Computed values

A (100)-oriented surface of ordered Ge₀.₅Si₀.₅O₂ (space group Cmmm) (film thickness 6.1 Å) was studied in SCAN, where its calculated direct band gap equals 3.948 eV. The (001) surface of KNaSe (space group Pnma) (8.8 Å film) was studied in HSE06@PBE, where its calculated direct band gap equals 2.571 eV. A (001)-oriented surface of pyrite-type ruthenium disulfide (space group Pa3̄) (film thickness 5.6 Å) was studied in HSE06, where its calculated direct band gap equals 2.129 eV. Measurements on bulk RuS2 (Pa-3) find a smallest direct gap of 1.85 eV. Within r2SCAN, a (100)-oriented surface of silver metagermanate (space group Pmmn) (film thickness 9.1 Å) is found to have a calculated direct band gap of 0.323 eV. Within PBE+D3(BJ), a (112̄0)-oriented surface of rhombohedral perovskite AlBiO₃ (film thickness 10.8 Å) is found to have a calculated direct band gap of 2.442 eV. MoAsF (space group R3m) was studied in HSE06, where its calculated direct band gap equals 2.167 eV. ordered Mg₀.₅Zn₀.₅Te (space group R3m) was studied in r²SCAN+D4, where its calculated direct band gap equals 1.928 eV. The (001) surface of YInN2 (space group I41/amd) (7.0 Å film) was studied in HSE06 (remark: doubtful: the step to a band edge, which was taken from another method's bands, may not hold here), where its calculated direct band gap equals 0.866 eV. InSc₂N₃ (space group I4/mmm) was studied in PBE, where its calculated direct band gap equals 0.599 eV. The (010) surface of BiSeI (space group Pnma) (4.2 Å film) was studied in PBEsol, where its calculated direct band gap equals 1.971 eV. In experiments on BiSeI (Pnma), the smallest direct gap is 1.39 eV (film, room-temperature photoluminescence peak). An atomically thin sheet of GeTiO₃ (space group R3̄) (1-layer) was studied in HSE06, where its calculated direct band gap equals 3.123 eV. Within vdW-DF-cx, the (100) surface of In4AlP2As3 (space group I-4m2) (8.4 Å film) is found to have a calculated direct band gap of 1.256 eV. A (100)-oriented surface of zirconia (space group P4₂/nmc) (film thickness 7.2 Å) was studied in LDA, where its calculated direct band gap equals 3.444 eV. When ZrO2 (tetragonal, P42/nmc) is measured, the smallest direct gap is 5.87 eV (film, nanostructure, 5 nm layers in Al2O3 nanolaminate, Al2O3 absorption subtracted, optical transmission and reflection). A (010)-oriented surface of ZnAsS (space group Pnma) (film thickness 7.4 Å) was studied in r2SCAN, where its calculated direct band gap equals 0.479 eV. The (010) surface of HfZrO4 (space group P21/m) (5.4 Å film) was studied in PBE0@PBE, where its calculated direct band gap equals 6.298 eV. Within HSE06@PBE, a (100)-oriented surface of silica (space group Pna2₁) (film thickness 10.3 Å) is found to have a calculated direct band gap of 4.168 eV. In experiments on bulk SiO2 (P42/mnm), the optical gap is 8.75 eV (single crystal, 290 K, optical absorption threshold). The (11-20) surface of Hg2SeTe (space group P3m1) (6.6 Å film) was studied in RPBE+D3(BJ), where its calculated direct band gap equals 1.382 eV. Within HSE06@PBE, the (110) surface of rock-salt MgS (space group Fm-3m) (9.2 Å film) is found to have a calculated direct band gap of 2.481 eV. An atomically thin sheet of HfSSe (space group P3m1) (layer count 2) was studied in r2SCAN, where its calculated direct band gap equals 1.846 eV. A (112̄0)-oriented surface of wurtzite aluminum phosphide (film thickness 17.4 Å) was studied in r2SCAN, where its calculated direct band gap equals 2.202 eV. Measurements on bulk AlP (F-43m) find a smallest direct gap of 3.6 eV (298 K). Within HSE06@PBE, a (100)-oriented surface of Cd₃SSe₂ (space group I4̄m2) (film thickness 4.3 Å) is found to have a calculated direct band gap of 2.734 eV. Within HSEsol, a (110)-oriented surface of tin disulfide (space group I4̄2d) (film thickness 9.5 Å) is found to have a calculated direct band gap of 2.329 eV. As measured, bulk SnS2 (CdI2 type, P-3m1) has a smallest direct gap of 2.88 eV (single crystal, forbidden direct transitions, optical absorption). The (10-10) surface of wurtzite BP (space group P63mc) (11.1 Å film) was studied in HSEsol, where its calculated direct band gap equals 2.269 eV. When BP (F-43m) is measured, the smallest direct gap is 4.25 eV (film, photo- and electroreflectance). ordered W₀.₅Mo₀.₅SSe (space group Pm) was studied in PBE0@PBE, where its calculated direct band gap equals 2.355 eV. In experiments on W0.5Mo0.5SSe (alloy, P63/mmc), the optical gap is 1.74 eV (nanostructure, UV-Vis absorbance).